Simulation summary

We ran PBE on NaCrWS4 (space group P2/m) and found that its lattice parameter a is 5.750 angstrom, its lattice constant b is 3.385 angstrom, its lattice constant c is 7.412 angstrom, its density ρ is 4.597 g/cc, its mean NN distance is 2.460 angstrom and its interaxial angle β in the conventional cell is 104.3 degrees.

When ordered Zr0.25Ti0.75O2 (space group Pm) (-2% uniaxial strain along [100]) is calculated with PBEsol, the lattice parameter a is 5.916 angstrom, the lattice constant b is 3.775 angstrom, the lattice constant c is 9.253 angstrom, the density ρ is 2.916 g/cc, the mean NN distance is 1.854 angstrom and the minimum first-shell coordination distance d_min of Zr is 1.929 angstrom.

When ordered Sn0.1Si0.4Ge0.5 (space group Imm2) (+2% biaxial strain in the (001) plane) is calculated with r2SCAN, the lattice parameter a is 4.074 angstrom, the lattice constant b is 20.39 angstrom, the lattice constant c is 5.573 angstrom, the density ρ is 4.262 g/cc, the mean NN distance is 2.437 angstrom and the minimum first-shell coordination distance d_min of Si is 2.413 angstrom.

We ran PBEsol on Ti3C2 MXene (space group P63/mmc) and found that its lattice parameter a is 3.041 angstrom, its lattice constant c is 14.98 angstrom, its density ρ is 4.640 g/cc, its mean NN distance is 2.075 angstrom, its minimum first-shell coordination distance d_min of C is 2.050 angstrom and its maximum first-shell bond length around carbon is 2.174 angstrom.

When KNaVF5 (space group Cmcm) is calculated with PBE+U, the lattice parameter a is 5.932 angstrom, the lattice constant b is 14.32 angstrom and the lattice constant c is 5.932 angstrom.

We ran PBE on CuMn2BiTe4 (space group Cm) (+4.5% biaxial strain in the (010) plane) and found that its lattice parameter a is 15.78 angstrom, its lattice constant b is 4.291 angstrom, its lattice constant c is 8.168 angstrom, its density ρ is 5.429 g/cc, its mean NN distance is 2.747 angstrom and its minimum first-shell coordination distance d_min of Bi is 3.049 angstrom.

We ran r2SCAN+D3(BJ) on Cu2ZnSnO4 (space group P4mm) (at 4.5 GPa) and found that its lattice parameter a is 3.793 angstrom, its lattice constant c is 6.973 angstrom, its density ρ is 6.209 g/cc, its mean NN distance is 1.964 angstrom, its minimum first-shell coordination distance d_min of Cu is 1.922 angstrom and its maximum first-shell bond length around copper is 1.932 angstrom.

We ran PBEsol on TlInP2 (space group R3m) and found that its lattice parameter a is 4.203 angstrom, its lattice constant c is 20.58 angstrom, its density ρ is 6.029 g/cc and its mean NN distance is 2.560 angstrom.

When Rb3K3NiO4 (space group P63mc) is calculated with PBE+U, the lattice parameter a is 8.902 angstrom and the lattice constant c is 6.671 angstrom.

We ran PBE on rhenium (Re) (space group P63/mmc) (+1% uniaxial strain along [0001]) and found that its lattice parameter a is 2.769 angstrom, its lattice constant c is 9.041 angstrom, its density ρ is 20.61 g/cc, its mean NN distance is 2.768 angstrom, its minimum first-shell coordination distance d_min of Re is 2.768 angstrom and its maximum first-shell bond length around rhenium is 2.769 angstrom. In experiments on unstrained Re (hcp, P63/mmc), the density is 21.02 g/cm³ (293 K).

We ran PBE+D3(BJ) on InTaCl8 (space group P2) and found that its lattice parameter a is 5.900 angstrom, its lattice constant b is 7.786 angstrom, its lattice constant c is 6.071 angstrom, its density ρ is 3.491 g/cc, its mean NN distance is 2.345 angstrom and its interaxial angle β in the conventional cell is 98.80 degrees.

When ordered PbS0.5Se0.5 (space group P4/mmm) (-1% uniaxial strain along [001]) is calculated with PBEsol, the lattice parameter a is 4.253 angstrom, the lattice constant c is 5.944 angstrom, the density ρ is 8.116 g/cc, the mean NN distance is 2.972 angstrom, the minimum first-shell coordination distance d_min of S is 2.972 angstrom and the maximum first-shell bond length around sulfur is 3.007 angstrom.

When VCrH (space group Cm) (+3% biaxial strain in the (001) plane) is calculated with PBE, the lattice parameter a is 4.464 angstrom, the lattice constant b is 2.965 angstrom, the lattice constant c is 4.256 angstrom, the density ρ is 6.176 g/cc, the mean NN distance is 1.774 angstrom and the minimum first-shell coordination distance d_min of Cr is 1.747 angstrom.

We ran PBEsol on hexagonal-diamond germanium and found that its lattice parameter a is 3.997 angstrom, its lattice constant c is 6.587 angstrom, its density ρ is 5.295 g/cc and its mean NN distance is 2.451 angstrom. Measurements on Ge (P63/mmc) find a = 3.986, c = 6.577 Å (nanostructure, synchrotron X-ray diffraction). Measurements on Ge (α, Fd-3m) find a density of 5.32 g/cm³.

When In8Te2Se3S3 (space group P3m1) (-1.6% uniaxial strain along [1-100]) is calculated with PBE+D3(BJ), the lattice parameter a is 4.008 angstrom, the lattice constant c is 33.53 angstrom, the density ρ is 5.309 g/cc, the mean NN distance is 2.655 angstrom, the minimum first-shell coordination distance d_min of Se is 2.654 angstrom and the maximum first-shell bond length around selenium is 2.666 angstrom.

We ran PBE+U on FeMnVO6 (space group P42nm) and found that its lattice parameter a is 4.562 angstrom and its lattice constant c is 8.798 angstrom.

We ran PBEsol on CoNi3GeSi3 (space group Pm) and found that its lattice parameter a is 5.202 angstrom, its lattice constant b is 3.256 angstrom, its lattice constant c is 5.687 angstrom, its density ρ is 6.755 g/cc, its mean NN distance is 2.269 angstrom and its interaxial angle β in the conventional cell is 90.05 degrees.

We ran PBE on PtPdNi2Si4 (space group Pm) and found that its lattice parameter a is 5.404 angstrom, its lattice constant b is 3.448 angstrom, its lattice constant c is 5.907 angstrom, its density ρ is 8.015 g/cc, its mean NN distance is 2.350 angstrom and its interaxial angle β in the conventional cell is 90.43 degrees.

We ran PBE on ordered Ge1.5Si1.5N4 (space group Cc) (+2% biaxial strain in the (010) plane) and found that its lattice parameter a is 8.247 angstrom, its lattice constant b is 13.75 angstrom, its lattice constant c is 5.934 angstrom, its density ρ is 4.089 g/cc, its mean NN distance is 1.793 angstrom and its minimum first-shell coordination distance d_min of Ge is 1.831 angstrom.

When VMoN2 (space group P-6m2) (-1% biaxial strain in the (0001) plane) is calculated with PBEsol, the lattice parameter a is 2.752 angstrom, the lattice constant c is 10.97 angstrom, the density ρ is 8.072 g/cc, the mean NN distance is 2.081 angstrom, the minimum first-shell coordination distance d_min of N is 2.040 angstrom and the maximum first-shell bond length around nitrogen is 2.157 angstrom.

When Mo3Fe3SnGe (space group Pm) is calculated with PBE, the lattice parameter a is 5.495 angstrom, the lattice constant b is 4.479 angstrom, the lattice constant c is 5.531 angstrom, the density ρ is 9.076 g/cc, the mean NN distance is 2.600 angstrom and the interaxial angle β in the conventional cell is 119.6 degrees.

When lanthanum lutetium oxide (LaLuO3) (space group P3m1) is calculated with r2SCAN, the lattice parameter a is 3.766 angstrom, the lattice constant c is 5.944 angstrom, the density ρ is 8.229 g/cc and the mean NN distance is 2.289 angstrom.

We ran PBEsol on SrPbTi2O6 (space group I4mm) (-2.25% uniaxial strain along [001]) and found that its lattice parameter a is 5.532 angstrom, its lattice constant c is 7.805 angstrom, its density ρ is 6.765 g/cc, its mean NN distance is 2.050 angstrom, its minimum first-shell coordination distance d_min of Ti is 1.843 angstrom and its ⟨ε⊥⟩ is 0.509 %.

When Pt7CoGeSn3 (space group Pm) is calculated with PBE, the lattice parameter a is 5.829 angstrom, the lattice constant b is 3.994 angstrom, the lattice constant c is 8.674 angstrom and the interaxial angle β in the conventional cell is 92.00 degrees.

When MgVGa2 (space group P-43m) is calculated with PBE, the lattice parameter a is 6.573 angstrom.

When HfSi2O6 (space group C222) (at 2 GPa) is calculated with PBEsol, the lattice parameter a is 5.154 angstrom, the lattice constant b is 9.749 angstrom, the lattice constant c is 5.955 angstrom, the density ρ is 3.670 g/cc, the mean NN distance is 1.649 angstrom and the average nearest-neighbor distance at the 4-coordinate Hf site is 1.925 angstrom.

When germanium dioxide (GeO2) (space group I-4m2) is calculated with PBE, the lattice parameter a is 9.127 angstrom, the lattice constant c is 5.118 angstrom, the density ρ is 3.260 g/cc, the mean NN distance is 1.780 angstrom, the minimum first-shell coordination distance d_min of O is 1.777 angstrom and the maximum first-shell bond length around oxygen is 1.786 angstrom. Experimentally, GeO2 (amorphous) has a density of 3.63 g/cm³ (290 K).

When ordered Mo0.5W0.5Se2 (space group P-3m1) (+2.4% uniaxial strain along [11-20]) is calculated with PBE+D3(BJ), the lattice parameter a is 3.287 angstrom, the lattice constant c is 25.42 angstrom, the density ρ is 8.201 g/cc, the mean NN distance is 2.526 angstrom, the minimum first-shell coordination distance d_min of Se is 2.522 angstrom and the maximum first-shell bond length around selenium is 2.548 angstrom.

When ZrWMo4N6 (space group P3m1) (at 8 GPa) is calculated with PBEsol, the lattice parameter a is 2.840 angstrom, the lattice constant c is 17.07 angstrom, the density ρ is 10.34 g/cc, the mean NN distance is 2.149 angstrom, the minimum first-shell coordination distance d_min of Mo is 2.125 angstrom and the maximum first-shell bond length around molybdenum is 2.184 angstrom.

We ran PBE on tungsten trioxide (WO3) (space group Im-3) and found that its lattice parameter a is 7.645 angstrom, its density ρ is 6.893 g/cc, its mean NN distance is 1.911 angstrom and its shortest interatomic distance involving W is 1.911 angstrom. When WO3 (P21/c) is measured, the density is 7.16 g/cm³ (specific gravity).

We ran PBEsol on Pt5NiSi3 (space group Amm2) (-3% biaxial strain in the (001) plane) and found that its lattice parameter a is 3.380 angstrom, its lattice constant b is 10.93 angstrom, its lattice constant c is 6.733 angstrom, its density ρ is 14.94 g/cc, its mean NN distance is 2.400 angstrom and its minimum first-shell coordination distance d_min of Si is 2.318 angstrom.

We ran PBE on InGaNAs (space group Pm) (+1% biaxial strain in the (001) plane) and found that its lattice parameter a is 6.661 angstrom, its lattice constant b is 3.799 angstrom, its lattice constant c is 12.76 angstrom, its density ρ is 5.719 g/cc, its mean NN distance is 2.194 angstrom and its minimum first-shell coordination distance d_min of In is 2.186 angstrom.